DFT results

At the rev-vdW-DF2 level, Tl₂ClI (No. 38) (-0.8% biaxial strain in the (001) plane) shows a d_max from I to its first coordination shell of 3.730 Å and a relative change in the (001) interplanar spacing of 0.315 %.
Experimentally, unstrained GeO2 (rutile, P42/mnm) has a density of 6.2777 g/cm³ (298 K, X-ray density). According to GGA-PBE, GeO₂ (No. 119) (+2% biaxial strain in the (100) plane) has a c of 5.221 Å, a crystallographic density Dx of 3.182 g/cm³, an average nearest-neighbor distance of 1.781 Å, a minimum distance from O to its nearest neighbors of 1.778 Å, a d_max from O to its first coordination shell of 1.787 Å and a relative change in the (100) interplanar spacing of -1.538 %.
As measured, unstrained CaSb2O6 (PbSb2O6 type, P-31m) has a = 5.23, c = 5.02 Å. At the GGA-PBEsol level, PbSb2O6-type CaSb₂O₆ (No. 162) (+2.4% biaxial strain in the (10-10) plane) shows a c of 5.141 Å, a crystallographic density Dx of 5.043 g/cm³, an average nearest-neighbor distance of 2.054 Å, a minimum distance from O to its nearest neighbors of 2.008 Å, a d_max from O to its first coordination shell of 2.030 Å and a relative change in the (101̄0) interplanar spacing of -1.563 %.
According to PBE+D3(BJ), In₃Al₃N₄P₂ (No. 38) (remark: doubtful: the average over energy may be far from the value at the Fermi level itself, and can even change the other way) has an electronic DOS in a window of about ±0.4 eV centered on the Fermi energy of 0.164 states/eV per atom.
In experiments on VC (Fm-3m), the volume is 9.14 Å³/atom (diffraction). At the GGA-PBE level, rocksalt VC (No. 225) shows a volume per atom of 9 Å^3/atom.
According to PET-OMAD-S (machine-learned potential), Ti2Al3C4 (P63/mmc) (remark: without LO-TO splitting) has a highest optical phonon frequency at Γ of 895 cm-1.
According to WC, WMo2GeSi5 (Cm) has an electronic DOS in a window of about ±0.2 eV centered on the Fermi energy of 0.095 states/eV per atom.
According to PW91, C15 ZrZn2 (Fd-3m) has an electronic DOS in a window of about ±0.2 eV centered on the Fermi energy of 1.241 states/eV per atom.
According to GGA-PBEsol, Ti3VO6 (R3) (remark: doubtful) has an electronic DOS in a window of about ±0.2 eV centered on the Fermi energy of 0.277 states/eV per atom.
At the GGA-PBEsol level, CoFeB₂ (No. 26) (-1.2% biaxial strain in the (001) plane) shows a d_max from Fe to its first coordination shell of 2.122 Å and a relative change in the (001) interplanar spacing of 1.472 %.
At the SevenNet-l3i5 (machine-learned potential) level, SnZrBa₂O₆ (No. 123) (remark: without LO-TO splitting) shows a highest optical phonon frequency at Γ of 672 cm-1.
According to r²SCAN, Ni₅Co₄Fe₂Mn (No. 47) has a net magnetization of 1.6 μ_B/atom.
Measurements on Pd (Fm-3m) find a shear modulus of 46.15 GPa (cubic, 298 K), a Young's modulus of 117 GPa (99.5% purity), a C11 of 234.1 GPa and a C12 of 176 GPa (cubic, single crystal). According to GGA-PBE, face-centered cubic Pd has an electronic DOS in a window of about ±0.2 eV centered on the Fermi energy of 2.249 states/eV per atom, a Fermi-surface average of vF of 2.794 10⁵ m/s, a Hill-averaged shear modulus GH of 46.21 GPa, a modulus of elasticity (Hill average) of 127.2 GPa, an elastic constant C11 of 207.6 GPa and an elastic constant C12 of 154.5 GPa.
According to MACE-MPA-0+D3(BJ) (machine-learned potential), Zn₃Cd₂S₃Se₂ (No. 160) (-3% uniaxial strain along [0001]) has a total energy per atom referenced to zero strain of 5.769 meV atom⁻¹ and a longitudinal stress in uniaxial tension (+) or compression (−) of -2.590 GPa.
At the PBE+D3(BJ) level, ZrHfCl₈ (No. 3) (remark: doubtful) shows an effective mass of electrons of 6.67 mₑ.
According to LDA, Pb₂YNaO₆ (No. 123) (remark: doubtful) has an electronic DOS in a window of about ±0.2 eV centered on the Fermi energy of 0.066 states/eV per atom.
According to PBE+U, WMgCu₂O₆ (No. 146) has a net magnetization of 0.2 μ_B/atom.
According to GGA-PBE, SnGe₂STe₂ (No. 8) (+1% uniaxial strain along [010]) has an a of 7.659 Å, a cell length b of 4.247 Å, a c of 10.24 Å, a crystallographic density Dx of 5.497 g/cm³, an average nearest-neighbor distance of 2.723 Å and a minimum distance from Sn to its nearest neighbors of 2.766 Å.
At the MS2 level, InLiO₂ (No. 166) shows an effective mass of electrons of 0.32 mₑ.
According to GW (G0W0 from PBE), Mg4As2Te (P-6m2) has a theoretical lowest direct bandgap of 1.628 eV.
At the HSEsol level, a nanosheet of HfSe₂ shows an electron affinity χ of 4.9 eV.
At the GGA-PBEsol level, SiGe (No. 44) (-0.75% biaxial strain in the (100) plane) shows a volume per atom of 21 Å^3/atom.
According to r²SCAN, beta-TaNO (-3.6% uniaxial strain along [001]) has a lowest zone-centre optic mode frequency (negative when imaginary) of 124.9 cm-1.
As measured, SnZnP2 (I-42d) has a bulk modulus of 69.4 GPa (chalcopyrite, 298 K). At the GGA-PBE level, chalcopyrite SnZnP₂ (No. 122) shows a bulk modulus B of 65 GPa.